With the Hubbard-I limit (on PBEsol, with multiplets scaled to measurement), we obtain for KTmS$_{2}$ (space group R-3m, #166) a f-ion oxidation state (Hubbard-I) of 3 and a Hubbard-I excitation energy for fⁿ → fⁿ⁺¹ + valence-band hole of 3.6 eV.
Calculations on PrIr3B2 (space group P6/mmm) with the Hubbard-I limit (on PBEsol, with multiplets scaled to measurement) yield a f-ion oxidation state (Hubbard-I) of 3 and a Hubbard-I excitation energy for fⁿ → fⁿ⁺¹ + valence-band hole of 2.7 eV.
Calculations on huntite-type Al3B4O12Sm with the Hubbard-I limit (on PBEsol, with multiplets scaled to measurement) yield a f-ion oxidation state (Hubbard-I) of 3 and a Hubbard-I excitation energy for fⁿ → fⁿ⁺¹ + valence-band hole of 4.1 eV.